DFT results

- cubic Ag1 Ba1 Bi1 Sr1 [F-43m, cubic], (110) surface, slab thickness = 5.7 Å: HSEsol (remark: doubtful) theoretical minimum direct band gap 0.836 eV
- tetragonal Au1 Br7 Cs2 [I4/mmm, tetragonal], (100) surface, slab thickness = 15.9 Å: sX-LDA theoretical minimum direct band gap 1.696 eV
- CsAgSe4 [P212121], (010) surface, 8.9 Å film: PBEsol+D3(BJ) (remark: doubtful: the cell's symmetry or starting geometry may have kept it from a lower structure) theoretical minimum direct band gap 0.522 eV [experiment: bulk CsAgSe4 (P212121): band gap = 1.63 eV (optical diffuse reflectance)]
- SrLa2SnO6 [P21/c], (001) surface, 12.0 Å film: HSE06 hybrid DFT theoretical minimum direct band gap 3.414 eV